Calculated properties

Ba2HfS2Se2 in I4/mmm, (001) plane strained biaxially by +2.4%, remaining dimensions unchanged
functional: r2SCAN meta-GGA
computed smallest direct gap: 1.139 eV

ordered Sn0.5Ge0.5S0.25Se0.75 in R3m
functional: MACE-MPA-0 (machine-learned potential)
elastic stiffness constant C44: 12.59 GPa
Poisson's ratio (Voigt–Reuss–Hill average): 0.280
longitudinal wave velocity of the polycrystalline aggregate: 2.516 km s⁻¹
polycrystalline shear wave velocity: 1.390 km s⁻¹
Debye temperature from elastic wave velocities: 157.4 K

ordered Si0.5Ge0.5 in Iba2
functional: DFT-LDA
formation energy: 0.14 eV atom⁻¹

BaCaPtAl in R3m
functional: r2SCAN meta-GGA
density of states N(E) averaged over approximately EF ± 0.2 eV: 0.967 states/eV per atom
Fermi-surface average of vF: 3.380 10⁵ m/s
direction-averaged Drude plasma frequency: 3.491 eV
in-plane Drude plasma frequency: 3.898 eV
Drude plasma frequency for light polarized along c: 2.483 eV
product of resistivity and electron mean free path, averaged over directions: 16.76 10⁻¹⁶ Ω m²

L12 Pt3In in Pm-3m, (111) in-plane biaxial strain of -0.8%
functional: r2SCAN meta-GGA
softest optical mode frequency at q = 0 (negative if unstable): 99.03 cm-1

ordered Hg0.25Mg0.75Se in P-43m
functional: LAK
formation energy: -1.08 eV atom⁻¹

In2AlSb3 in Imm2
functional: vdW-DF3-opt2
mean atomic volume: 33.3 Å^3/atom

CuSn2 in Fm-3m
functional: r2SCAN+rVV10
formation energy: 0.06 eV atom⁻¹

PtAl6Ge2 in P-62m
functional: HISS
computed band-gap energy: 0.00 eV

LaHCl2 in R3m
functional: optB88-vdW
mean atomic volume: 22.6 Å^3/atom

HfZr2 in I4/mmm
functional: HSE06 hybrid DFT
computed band-gap energy: 0.00 eV
measured: HfZr2 (phase not stated): band gap = 0 eV (a metal, no gap)

Al2NP in P-4m2
functional: GGA-PBEsol
conduction-band effective mass: 0.33 m_e

LuInNb2O8 in Cm
functional: HSE06 hybrid DFT
formation energy: -2.75 eV atom⁻¹

HfTiSnO6 in P312
functional: HSE06+BSE
binding energy Eb of the lowest-energy direct exciton: 0.612 eV
index of refraction at 589 nm (excitons included): 2.300

Ti2S3Se in C2/m
functional: rVV10
formation energy: -1.36 eV atom⁻¹

LiAg2SbS4 in I-4, -1% uniaxial strain along [110]
functional: SOGGA11
strain energy per atom: 0.463 meV per atom
uniaxial tensile stress (negative in compression): -0.411 GPa

BaSiF6 in R-3
functional: AFQMC
cohesive energy: 5.269 eV atom⁻¹

LaBS3 in C2/m
functional: GGA-PBEsol
formation energy: -1.32 eV atom⁻¹

ordered Sb2S0.5Se0.5Te2 in Cm
functional: SevenNet-0+D3(BJ) (machine-learned potential)
mean atomic volume: 29.3 Å^3/atom

PtTe2 in I4/mmm
functional: r2SCAN+rVV10
formation energy: 0.17 eV atom⁻¹
measured: PtTe2 (P-3m1): formation enthalpy = -81 kJ/mol (powder, 298.15 K, calorimetry)

Ba2CoZnO2Se2 in P3m1, on the lattice of Sr2CoZnO2Se2
functional: HSE06 hybrid DFT
remark: without LO-TO splitting
highest phonon wavenumber at q = 0 (without LO–TO splitting): 658 cm-1

Ba4PBiO in I4mm
functional: RS-DDH
computed band-gap energy: 1.18 eV

Nb2B3 in Imm2
functional: MS2
mean atomic volume: 10.6 Å^3/atom

AgSO3 in P2_1/m
functional: mBEEF
computed smallest direct gap: 1.928 eV